| Crystal | Symmetry | Case | experiment | Functional | Remark | Result |
|---|---|---|---|---|---|---|
| La2RhZnC | P4/mmm | - | - | PET-MAD-S 1.6 (machine-learned potential) | without LO-TO splitting | top optical phonon 733 cm⁻¹ |
| Nb1 Si4 Ti4 V3 | I-42m | - | - | PBEsol | - | lowest optical phonon at the zone centre (negative if imaginary) 122.0 cm⁻¹ |
| Ag1 Sc1 Sn1 | P63mc | - | - | r2SCAN | - | energy of formation -0.51 eV per atom |
| Au1 Rb1 Se1 Te2 | C2/c | - | - | r2SCAN+D3(BJ)-ATM | doubtful | mean electronic relative permittivity 9.017; long-wavelength refractive index (mean over directions) 3.003 |
| delafossite YCuO2 | R-3m | -2% uniaxial strain along [11-20] | - | r2SCAN | - | volume 15.2 Å³ per atom |
| 1T-palladium diselenide | - | under 20 GPa pressure | PdSe2 (Pbca) at ambient pressure: volume = 21.20 Å³/atom (diffraction) | HSE12s | - | volume 16.5 Å³ per atom |
| FeSi-type chromium monogermanide | - | - | - | HSE06 | doubtful | volume 16.1 Å³ per atom |
| Al3 As1 Ga1 N3 | Cm | under 4 GPa pressure | - | r2SCAN | - | volume 13.0 Å³ per atom |
| Ca1 Ge1 Ir2 Ti1 | I-4m2 | - | - | HSE06 | - | volume 18.4 Å³ per atom |
| ordered ZnS0.75Se0.25 | Cm | - | - | PBEsol | - | static permittivity 9.2 |
| yuanjiangite (AuSn) | - | [11-20] axis strained uniaxially by +0.5% | - | PBEsol | doubtful: the k-mesh, or the interpolation on it, may be too coarse | lowest optical phonon at the zone centre (negative if imaginary) 53.19 cm⁻¹; electron-phonon coupling constant λ 0.486; electrons' mean free path at 300 K 10.56 nm |
| ordered Si1.5Ge0.5C | Imm2 | - | - | r2SCAN | - | volume 13.1 Å³ per atom |
| Cu4Zn2Si2Se5S3 | P1 | - | - | PET-OMAD-S (machine-learned potential) | - | bulk modulus 75 GPa |
| Pb3 Se1 Te2 | C2/c | - | - | r2SCAN | - | lattice constant a 7.855 Å; lattice constant b 13.63 Å; lattice constant c 7.857 Å; density 8.004 g/cm³; mean distance to the nearest neighbour 3.152 Å; β of the conventional cell 109.5 ° |
| As1 Ga3 In3 P3 Sb2 | Cm | - | - | PET-MAD-S 1.6 (machine-learned potential) | - | bulk modulus 58 GPa |
| Be3 Se2 Te3 Zn2 | R3m | - | - | HSE06 | - | theoretical band gap 1.99 eV |